DFT results

DFT (PBE) run on MnHfO3 (space group R3c) (remark: doubtful) finished: electron band mass = 1.10 mₑ
DFT-LDA run on h-BN (space group P63/mmc), at 1.5 GPa finished: mean atomic volume = 8 Å³/atom [observed: BN (P63/mmc) at ambient pressure: volume = 9.04 Å³/atom (diffraction)]
DFT (PBEsol) run on Pb2ZrSnO6 (space group P4/mmm) finished: theoretical band gap = 2.3 eV
DFT (PBE) run on GaYN2 (space group P3m1) finished: density = 5.116 g cm⁻³, mean nearest-neighbour (NN) spacing = 2.044 Å, cell length a = 3.561 Å, cell parameter along the c axis = 5.516 Å, average nearest-neighbor distance at the 4-coordinate Y site = 2.216 Å